Calculated properties

In experiments on unstrained CuO (monoclinic tenorite, C2/c), the highest zone-centre phonon is 633.5 cm⁻¹ (powder, in situ Raman).
Q: What does DFT (r2SCAN) give for CuO [P42/mmc, no. 131] (+4.5% shear strain between [110] and [001]) (remark: without LO-TO splitting)?
A: The ω_max(Γ) is 535 1/cm.

Q: What does DFT (PBEsol) give for B12PbSn [P4/mmm] (remark: doubtful: it includes the strain energy of another functional's geometry)?
A: The formation energy from the elements is 0.17 eV atom⁻¹.

Task: estimate the DFT (r2SCAN) result for RuAl2B6 [R-3m, no. 166] (R-3m order with 58% unlike pairs).
Answer: formation energy from the elements 0.00 eV atom⁻¹

Task: estimate the DFT (PBEsol) result for a 2D sheet of MoS2 (+1.2% biaxial strain in its plane).
Answer: conduction band minimum below the vacuum level 4.38 eV

Task: estimate the mBJ result for Na6AsPO8 [P23] (at 5 GPa) (remark: doubtful).
Answer: mh* (harmonic average over directions) 7.274 m_e

Q: What does rSCAN give for ScNbC2 [R-3m, no. 166] (-3% biaxial strain in the (11-20) plane)?
A: The near-Fermi-level density of states (DOS, window half-width ≈ 0.2 eV) is 0.139 states/eV per atom.

Q: What does Stillinger-Weber (force field) give for Cd2HgTe3 [Imm2, no. 44]?
A: The G_VRH is 17.97 GPa, the VRH-averaged elastic modulus E is 47.24 GPa, the Poisson's ratio (Hill) is 0.315, the longitudinal acoustic velocity (polycrystalline average) is 3.173 km/s, the polycrystalline transverse sound velocity is 1.650 km/s and the θD from elastic constants is 169.9 K.

As measured, unstrained GdN (Fm-3m) has a saturation moment per atom of 3.5 μB.
Q: What does r2SCAN+D3(BJ) give for GdN [Fm-3m, no. 225] (-1% biaxial strain in the (110) plane)?
A: The magnetization M is 3.50 μB/atom.